At the PET-MAD-S 1.6 (machine-learned potential) level, a (010)-oriented surface of CoIn<sub>2</sub>Na<sub>3</sub>O<sub>6</sub> (C2/m) (d<sub>slab</sub> = 4.7 Å) shows a surface energy σ of 1.52 J m⁻².
At the DFT-PBEsol level, the (110) surface of zinc-blende InP (F-43m) (10.5 Å film) shows an electron affinity (EA) of 4.30 eV. When it is measured, the electron affinity is 4.4 eV ((110) face, derived from the photoelectric threshold).
According to DFT-PBE, InNi<sub>2</sub>La<sub>2</sub> (P4/mbm) has an average volume per atom of 22.8 A^3/atom.
According to DFT-PBE, InGaAsSb (P3m1) has a calculated gap between the highest occupied and lowest unoccupied levels of 0.000 eV.